DFT results

[hybrid DFT (HSE06)] ZrBi2SrO6 in No. 146, external pressure of 4 GPa: calculated Eg^dir = 4.220 eV
[HSE06+D3(BJ)] SiSSe in Cmmm: calculated Eg^dir = 3.134 eV
[hybrid DFT (HSE06)] zinc-blende CdSe in F-43m, -3% biaxial strain in the (110) plane, other dimensions held: calculated Eg^dir = 1.561 eV, strain energy Es = 19.77 meV/atom, direction-averaged in-plane stress σip (positive for tension) = -3.849 GPa [experiment: unstrained CdSe (zincblende, F-43m): band gap = 1.7 eV (300 K)]
[hybrid DFT (HSE06)] Al3PSb2 in No. 156, external pressure of 4.5 GPa: calculated Eg^dir = 1.149 eV
[GW (G0W0@r2SCAN)] InAlB2N4 in Pm, on the lattice of GaAlB2N4: calculated Eg^dir = 4.163 eV
[DD-r2SCANH] Tl2Au2I3Br5 in No. 1, -1.5% (001) biaxial strain: calculated Eg^dir = 1.471 eV
[DD-RSH-CAM] AlSCl in No. 11: calculated Eg^dir = 6.775 eV
[rVV10] Y2In2Se5S in Cm: calculated Eg^dir = 0.364 eV
[r2SCAN+SOC] Al4InSb5 in No. 44: calculated Eg^dir = 1.348 eV
[evGW0@r2SCAN] tin diiodide in No. 156: calculated Eg^dir = 2.813 eV [experiment: SnI2 (layered 2H-PbI2 type (1T) monolayer, P-3m1): band gap = 2.94 eV (monolayer, film, scanning tunnelling spectroscopy)]
[rVV10] trichloroborane in No. 176: calculated Eg^dir = 4.726 eV
[hybrid DFT (HSE06)] Hg3BeS4 in No. 121, -0.5% (001) biaxial strain: calculated Eg^dir = 1.387 eV, strain energy Es = 0.257 meV/atom, direction-averaged in-plane stress σip (positive for tension) = -0.369 GPa
[DD-r2SCANH] ZnCdTe2 in No. 115: calculated Eg^dir = 1.896 eV
[hybrid DFT (HSE06)] Ga4PAsSb2 in Pmm2: calculated Eg^dir = 0.899 eV
[TASK] Ga2Na2O2SSe in No. 6, +1% (001) biaxial strain: calculated Eg^dir = 4.311 eV
[hybrid DFT (HSE06)] Al3In3PSb5 in No. 156: calculated Eg^dir = 0.213 eV